Computed values

F3 Hg1 K1 (space group R3c); DFT-HSE06; calculated least direct gap 2.88 eV
KAuTe (space group P63/mmc); r²SCAN+rVV10; energy of formation -0.73 eV per atom
S2 Se2 Sn1 Sr3 (space group Fmm2); DFT-HSE06; volume 28.8 Å³ per atom
Ge3 Mo5 (space group I4/mcm); DFT-PBE; density 9.48 g/cm³; cohesive energy 5.45 eV/atom; states at Fermi level 0.58 per eV per atom
lithium calcium silicate (Li₂CaSiO₄) (space group Pmc2₁); DFT-r2SCAN; least principal strain coefficient in a field along the polar axis -4.9 pC/N; largest piezoelectric shear coefficient 23.3 pC/N; largest coupling of a shear thickness vibration 12.8 %
Ba1 Ca1 S2 (space group R3̄m); r²SCAN, averaged at 300 K; mean hole mass 0.93 mₑ
lanthanum disilicide (LaSi₂) (space group P6/mmm); DFT-r2SCAN; resistivity at 300 K of a square wire 8 nm wide in r2SCAN 33.0 μΩ cm
Mg2 Mn1 N1 Sb1 (space group P4/mmm); DFT-r2SCAN; density-of-states mass of the electrons 0.62 mₑ; electron mass in the lightest direction 0.23 mₑ; electron mass in the heaviest direction 2.91 mₑ; electrons' distance to the next band at their edge 0.41 eV; density-of-states mass of the holes 0.84 mₑ; hole mass in the lightest direction 0.41 mₑ
Ag1 Ir1 O2 (space group R3̄m); DFT-r2SCAN; electronic permittivity 10.61
Cl15 K6 Rb4 Tl5 (space group C2/m); r²SCAN+rVV10; static permittivity 15.9
H3 O1 Rb3 (space group Cmc2₁); r²SCAN+rVV10; energy of formation -0.76 eV per atom
Br2 Ca3 Ge1 (space group Immm); r²SCAN+rVV10; volume 28.5 Å³ per atom
sodium hydrogen selenide (NaHSe) (space group P2₁/m); DFT-r2SCAN; density 2.95 g/cm³; energy above competing phases -43 meV/atom; cohesive energy 2.69 eV/atom
Mg1 N2 Th1 (space group R3̄m); DFT-r2SCAN; net moment 0.00 μB per atom
Ba1 S2 Sn1 (space group P2₁/c); r²SCAN+rVV10; volume 28.8 Å³ per atom [observed: volume = 28.57 Å³/atom (diffraction)]
Al3 Au2 Ga1 (space group P4̄m2); DFT-PBEsol; volume 18.1 Å³ per atom